DFT results

Task: estimate the HSE06+D3 result for OsCl4 (Cmmm) (-1% biaxial strain in the (001) plane).
Answer: V/N 24.8 Å³ per atom

Q: What does PBEsol+U give for Li2MnGeSe4 (I-42m) (moments aligned in the same direction)?
A: The V/N is 23.7 Å³ per atom.

Q: What does PBEsol give for TlPbI3 (Cmcm) (+2.4% biaxial strain in the (001) plane)?
A: The V/N is 40.7 Å³ per atom.
In the lab, unstrained TlPbI3 (Cmcm) shows a volume of 40.81 Å³/atom (diffraction).

Q: What does PBEsol give for Nb10W (C2/m)?
A: The V/N is 17.3 Å³ per atom.

Q: What does r2SCAN give for Sc2Se3 (Fddd) (-1% biaxial strain in the (001) plane)?
A: The V/N is 24.0 Å³ per atom.

Task: estimate the EAM (force field) result for Co3PtCu3 (R3m).
Answer: V/N 11.9 Å³ per atom

Q: What does r²SCAN+D3(BJ) give for W3Se3S2Te (Cm)?
A: The V/N is 20.5 Å³ per atom.

Q: What does r2SCAN give for scheelite SrWO4?
A: The V/N is 14.8 Å³ per atom.